Calculations on a neutral Al vacancy (next to 3 Al and 8 Cu) in eta2-AlCu (C2/m) (30-atom cell, Cu-rich) with r²SCAN+D4 (remark: doubtful: it includes the strain energy of another functional's geometry) yield a defect formation energy of 1.47 eV.

With LDA, we obtain for a sheet of MoSeTe (P63mc) (1 layer) (remark: doubtful) an ionization potential of 5.00 eV.

Calculations on NiSi (Pmmn, no. 59) with MACE-MPA-0 (machine-learned potential) (remark: doubtful: it relaxed to a cell whose proportions differ from the given one's by over 8%) yield a volume of 11.5 Å³ per atom. Experiment gives NiSi (Pnma) a volume of 12.15 Å³/atom (diffraction).

With PBE, we obtain for Ag_Ir in IrAl2 (P4/mmm, no. 123) (on 1 of 8 sublattice sites) a lattice constant a of 4.322 Å, a lattice constant c of 2.814 Å, a mean distance from the doped site to its 10 nearest neighbours of 2.673 Å and a change in volume per atom of 1.634 %.

Calculations on a neutral Al interstitial in alpha-AlF3 (R-3c) (32-atom cell, F-rich) with r²SCAN+rVV10 (remark: doubtful: it includes the strain energy of another functional's geometry) yield a defect formation energy of 23.32 eV.

Calculations on an isolated sheet of SnHf3Se8 (P-3m1, no. 164) (1 layer thick) with PBE+D3(BJ) yield a cleavage energy of 0.39 J/m².

Calculations on AlN (11-20) (slab thickness = 7.8 Å) with PBEsol yield an electron affinity of 3.01 eV. When AlN (wurtzite, P63mc) is measured, the electron affinity is 1.9 eV (298 K).

Calculations on neutral V_O (4-fold site) in Pt3Ca2O8 (R-3m, no. 166) (periodic cell with 26 atoms) with LDA yield a largest shift of a host atom of 0.120 Å.

With PBEsol, we obtain for BiNaS2 (11-20) (R-3m, no. 166) (slab thickness = 4.0 Å) an ionization potential of 4.87 eV.

Calculations on a neutral C interstitial in wurtzite InN (P63mc) (36-atom cell) with LDA yield a calculated gap between filled and empty levels of 0.000 eV.

Calculations on the (001) surface of Mg4Ni3 (C2/m) (16.0 Å film) with r2SCAN yield a density of states within about 0.2 eV of the Fermi level of 0.597 states/eV per atom.

Calculations on ZrHfGe2O8 (I-4, no. 82) with PBEsol yield a volume of 10.3 Å³ per atom.